Simulation summary

- tetragonal Ti4NbN5 (space group I4/m, #87): vdW-DF-cx density of states N(E) averaged over approximately EF ± 0.2 eV 0.374 states/eV per atom
- B2 CoTi (space group Pm-3m, #221): PBE density of states N(E) averaged over approximately EF ± 0.2 eV 0.904 states/eV per atom, Fermi velocity averaged over the Fermi surface 3.395 10⁵ m/s, spin polarization ratio near the Fermi energy 41.92 %, maximum local spin moment 0.948 μB, direction-averaged Drude plasma frequency 4.950 eV, ⟨ρλ⟩ (orientational average) 8.234 10⁻¹⁶ Ω m²
- tetragonal PbC3 (space group P-4m2, #115): PBE atomic volume 12.3 Å3/atom
- cubic zinc oxide (space group F-43m, #216), under +5.4% shear between [001] and [110]: PBEsol average nearest-neighbor distance 1.970 Å, distance from zinc to the closest atom in its first coordination shell 1.970 Å, maximum first-shell Zn–neighbour separation r_max 1.974 Å
- trigonal ordered Ta0.5Nb0.5SSe (space group P3m1, #156): r2SCAN+D3(BJ) atomic volume 20.9 Å3/atom
- rhombohedral PtCoO2 (space group R-3m, #166): LDA (remark: doubtful) density of states N(E) averaged over approximately EF ± 0.2 eV 0.156 states/eV per atom, Fermi velocity averaged over the Fermi surface 6.593 10⁵ m/s
- tetragonal Ba2MnFeO6 (space group P4/mmm, #123): PET-OMat-S (machine-learned potential) lowest optical phonon frequency at Γ (imaginary shown as negative) 102.8 cm^-1
- TaAs (space group I41md): PBE atomic volume 17.6 Å3/atom
- orthorhombic ordered AlP0.5As0.25Sb0.25 (space group Pmm2, #25): PBE unit-cell edge length a 4.055 Å, unit-cell edge length b 8.123 Å, c-axis length 5.734 Å, D_calc 3.223 g/cm³, average nearest-neighbor distance 2.453 Å, distance from aluminum to the closest atom in its first coordination shell 2.424 Å
- InBi (space group P4/nmm): PBE density of states N(E) averaged over approximately EF ± 0.4 eV 0.364 states/eV per atom
- trigonal HfSnS4 (space group P3m1, #156): HSE06 calculated Eg^dir 2.560 eV
- rutile germanium dioxide, +0.8% biaxial strain parallel to (001): LDA atomic volume 9.2 Å3/atom; vs experiment: unstrained GeO2 (P42/mnm): volume = 9.20 Å³/atom (diffraction)